* In (P6_3/mmc, #194): DFT-r2SCAN density of states N(E) averaged over approximately EF ± 0.2 eV 0.407 states/eV per atom, average vF 13.27 10⁵ m/s
* TaNbAsP (Imm2, #44), -2.4% (100) biaxial strain: DFT-PBEsol (remark: doubtful: the k-mesh, or the interpolation on it, may be too coarse) density of states N(E) averaged over approximately EF ± 0.2 eV 0.138 states/eV per atom
* NbVGa6 (C2/m, #12), +6.75% shear deformation between [100] and [010]: DFT-PBE density of states N(E) averaged over approximately EF ± 0.2 eV 0.201 states/eV per atom
* GdCuAl3 (I4mm): DFT-PBEsol density of states N(E) averaged over approximately EF ± 0.2 eV 0.277 states/eV per atom, spin polarisation of the electronic states near the Fermi level -15.59 %, largest on-site spin moment 6.821 μ_B
* ScZrPt4 (F-43m), on the lattice of ScZrIr4: DFT-PBE density of states N(E) averaged over approximately EF ± 0.2 eV 0.690 states/eV per atom
* BaTaO3 (Pm-3m, #221): DFT-PBEsol density of states N(E) averaged over approximately EF ± 0.2 eV 0.226 states/eV per atom
* TiVGe4 (F222), +1.6% uniaxial strain along [100], other dimensions held: rev-vdW-DF2 density of states N(E) averaged over approximately EF ± 0.2 eV 0.477 states/eV per atom
* CoSbS2Te2 (P-6m2): DFT-PBE density of states N(E) averaged over approximately EF ± 0.2 eV 0.564 states/eV per atom
* Fe6CoNi (Amm2, #38): vdW-DF density of states N(E) averaged over approximately EF ± 0.2 eV 0.942 states/eV per atom, spin polarisation of the electronic states near the Fermi level -39.25 %, largest on-site spin moment 2.534 μ_B
* V2O5 (I4/mmm): DFT-PBEsol density of states N(E) averaged over approximately EF ± 0.2 eV 0.305 states/eV per atom
* TiCo2Al (P4/mmm, #123), uniaxially strained by -1.5% along [001]: DFT-PBEsol density of states N(E) averaged over approximately EF ± 0.2 eV 0.674 states/eV per atom, average vF 2.777 10⁵ m/s, spin polarisation of the electronic states near the Fermi level 7.86 %, largest on-site spin moment 0.368 μ_B, strain energy per atom 1.542 meV atom⁻¹, σ (uniaxial, tension positive) -2.723 GPa; vs experimental value: unstrained TiCo2Al (Fm-3m): ordered moment = 0.35 μB (for Co)
* AlB2-type ScB2 (P6/mmm), at 3 GPa: DFT-PBE density of states N(E) averaged over approximately EF ± 0.2 eV 0.307 states/eV per atom, average vF 6.015 10⁵ m/s, polarization-averaged intraband plasma energy 5.592 eV, ħω_p,ab 5.724 eV, c-axis unscreened plasma energy 5.316 eV, ρ0λ averaged over transport directions 9.909 10⁻¹⁶ Ω m²
* RuCoNi (P3m1, #156): DFT-PBEsol density of states N(E) averaged over approximately EF ± 0.2 eV 1.436 states/eV per atom, average vF 2.987 10⁵ m/s, spin polarisation of the electronic states near the Fermi level -19.95 %, largest on-site spin moment 1.325 μ_B
* Ga3AlAs2Bi2 (Pm, #6), +2% (001) biaxial strain: DFT-r2SCAN density of states N(E) averaged over approximately EF ± 0.2 eV 0.059 states/eV per atom
* NaCl-type HoAs, -1.5% (110) biaxial strain: DFT-PBE (remark: not the ground state) density of states N(E) averaged over approximately EF ± 0.2 eV 8.443 states/eV per atom, average vF 0.304 10⁵ m/s, spin polarisation of the electronic states near the Fermi level -97.33 %, largest on-site spin moment 3.742 μ_B
* TiCoAl2 (P4/mmm, #123): DFT-PBE density of states N(E) averaged over approximately EF ± 0.2 eV 0.789 states/eV per atom, average vF 3.084 10⁵ m/s, polarization-averaged intraband plasma energy 4.353 eV, ħω_p,ab 4.272 eV, c-axis unscreened plasma energy 4.511 eV, ρ0λ averaged over transport directions 9.971 10⁻¹⁶ Ω m²
* ReSSe (P-6m2), on the lattice of WSSe: DFT-PBE density of states N(E) averaged over approximately EF ± 0.2 eV 0.826 states/eV per atom, spin polarisation of the electronic states near the Fermi level 16.29 %, largest on-site spin moment 0.376 μ_B
* LuCdSn (F-43m, #216): rSCAN density of states N(E) averaged over approximately EF ± 0.2 eV 0.587 states/eV per atom, average vF 6.404 10⁵ m/s
* BaHfGe2Cl (Cc), -2.4% uniaxial strain along [100]: DFT-PBE density of states N(E) averaged over approximately EF ± 0.2 eV 0.447 states/eV per atom, strain energy per atom 2.630 meV atom⁻¹, σ (uniaxial, tension positive) -1.133 GPa
* SnGe (F-43m): RPBE (remark: doubtful) density of states N(E) averaged over approximately EF ± 0.2 eV 0.048 states/eV per atom
* CrN (P-6m2, #187): DFT (LDA) density of states N(E) averaged over approximately EF ± 0.2 eV 0.636 states/eV per atom, average vF 3.605 10⁵ m/s
* Sc3BBi (Pm-3m, #221): DFT-PBE density of states N(E) averaged over approximately EF ± 0.2 eV 0.524 states/eV per atom
* FeS (Pnma): PW91 density of states N(E) averaged over approximately EF ± 0.2 eV 0.696 states/eV per atom
* WVC2 (Pmm2, #25), +3.6% shear deformation between [001] and [100]: DFT-r2SCAN density of states N(E) averaged over approximately EF ± 0.2 eV 0.723 states/eV per atom, average vF 2.938 10⁵ m/s, strain energy per atom 6.826 meV atom⁻¹, shearing stress 6.138 GPa